First-principles data

compound; space group; case; method; result; lab value
alpha-BFO; -; -; optB88-vdW; maximum local spin moment 3.619 Bohr magnetons; ordered moment = 4.11 μB (rhombohedrally distorted perovskite, single crystal, for Fe)
ordered Ga0.4Al0.6; C2/m, no. 12; substitutional zinc on the gallium site (ZnGa), substituted fraction x = 1/12; PBE; "a-axis lattice constant 9.418 Å; lattice parameter b 2.916 Å; lattice parameter c 7.188 Å; average of the 12 shortest interatomic distances from the doping site 2.880 Å; relative change in volume per atom -0.739 %"; -
YSc2InN4; Pmm2; under +2% of biaxial strain in the (001) plane (on the ordered crystal's own axes); PBE0; "calculated max. energy gap near EF 2.490 eV; calculated occupied-unoccupied gap 2.490 eV"; -
CaAg; Cmcm; (001) surface, 7.0 Å film; PBE; vacuum work function 3.2 eV; -